MoZrTi2Si4 (Pmmm) by PBEsol → volume per atom 15.0 Å³ per atom
Ga1 N2 Sc1 (P4/mmm, No. 123) by PBE → volume per atom 10.8 Å³ per atom
zinc-blende SiGe (F-43m) by PBEsol → volume per atom 21.5 Å³ per atom
α-aluminum oxide (R-3c, No. 167) by PBE → volume per atom 8.8 Å³ per atom; vs expt.: volume = 8.48 Å³/atom (diffraction)
Ca4 O8 Pb1 Sn1 (P2/m, No. 10) by r2SCAN → volume per atom 13.5 Å³ per atom
Ti2CO (R-3m), -1% biaxial strain in the (11-20) plane by PBE → volume per atom 10.0 Å³ per atom
AlSb (Pmmn), -1.6% biaxial strain in the (100) plane by r2SCAN → volume per atom 23.2 Å³ per atom; vs expt.: unstrained AlSb (F-43m): volume = 28.86 Å³/atom (diffraction)
As2 Au2 S3 Se2 Te1 (Cm, No. 8) by PBE → volume per atom 27.8 Å³ per atom
titanium (Ti) (P6/mmm, No. 191), at 2 GPa by r2SCAN → volume per atom 16.7 Å³ per atom; vs expt.: Ti (P63/mmc) at ambient pressure: volume = 17.66 Å³/atom (diffraction)
Mn2 Nd1 Si2 (I4/mmm, No. 139), +2% uniaxial strain along [001] by PET-OMat-S (machine-learned potential) → volume per atom 16.6 Å³ per atom; vs expt.: unstrained Mn2 Nd1 Si2 (I4/mmm): volume = 16.80 Å³/atom (diffraction)
H1 Na1 O6 V2 (R3, No. 146) by PBEsol → volume per atom 10.8 Å³ per atom
ruthenium(IV) oxide (RuO$_{2}$) (Pa-3, No. 205) by PBEsol → volume per atom 9.3 Å³ per atom; vs expt.: RuO2 (P42/mnm): volume = 10.45 Å³/atom (diffraction)
orthorhombic tridymite (silica) (C222$_{1}$, No. 20) by PBE → volume per atom 15.7 Å³ per atom; vs expt.: volume = 15.08 Å³/atom (diffraction)
MoWO6 (P4mm), +1.5% biaxial strain in the (001) plane by r2SCAN → volume per atom 14.3 Å³ per atom
As1 In2 P1 (P3m1, No. 156) by GFN1-xTB (tight binding) → volume per atom 27.2 Å³ per atom
C1 In2 O1 (P4/mmm, No. 123), -2% biaxial strain in the (001) plane by MACE-MPA-0 (machine-learned potential) → volume per atom 13.4 Å³ per atom
InBPAs (P-4m2) by PET-MAD-S 1.6 (machine-learned potential) → volume per atom 18.9 Å³ per atom
Ge1 Sn1 Te2 (P4/mmm, No. 123), -1% biaxial strain in the (100) plane by PBEsol → volume per atom 28.2 Å³ per atom
CsCl-type TiAu by r2SCAN → volume per atom 17.3 Å³ per atom; vs expt.: volume = 17.23 Å³/atom (diffraction)
Ba2 Hf1 O4 (I4/mmm, No. 139), at 12 GPa by PBEsol → volume per atom 15.3 Å³ per atom
A15 Nb3Ga (Pm-3n) by PBEsol → volume per atom 16.8 Å³ per atom; vs expt.: volume = 17.21 Å³/atom (diffraction)
In3 Ni1 Pd1 (P3m1, No. 156) by MACE-MPA-0 (machine-learned potential) → volume per atom 19.5 Å³ per atom
In1 N2 Sc1 (C2/m, No. 12), -0.8% uniaxial strain along [001] by SevenNet-l3i5+D3(BJ) (machine-learned potential) → volume per atom 12.0 Å³ per atom
Ag6 As17 Eu6 (I-43m, No. 217) by PBE+U → volume per atom 24.6 Å³ per atom
HfWO5 (Pmn21), at 2.5 GPa by LDA → volume per atom 13.6 Å³ per atom
A15 Zr$_{3}$Au (Pm-3n, No. 223), +2% biaxial strain in the (110) plane by PET-OMat-S (machine-learned potential) → volume per atom 21.6 Å³ per atom; vs expt.: unstrained Zr3Au (Pm-3n): volume = 20.64 Å³/atom (diffraction)
Bi3 Ga2 Sb1 Tl2 (Pm, No. 6), -3.6% biaxial strain in the (001) plane by PET-OMat-S (machine-learned potential) (remark: doubtful: it relaxed to a cell whose proportions differ from the given one's by over 8%) → volume per atom 30.1 Å³ per atom
cadmium metastannate (CdSnO$_{3}$) (Pnma, No. 62) by PET-OMat-S (machine-learned potential) → volume per atom 12.7 Å³ per atom
Nb1 O4 V1 (Cmmm, No. 65) by PBEsol → volume per atom 10.8 Å³ per atom
Al5 As5 B2 Sb2 (R3m, No. 160) by LDA → volume per atom 21.2 Å³ per atom
Al2 Ga3 In1 N6 (P3m1, No. 156), -2.4% biaxial strain in the (0001) plane by PBE → volume per atom 11.6 Å³ per atom
Hf2 N4 Ti1 Zr1 (Cmmm, No. 65), at 8 GPa by PBEsol → volume per atom 10.7 Å³ per atom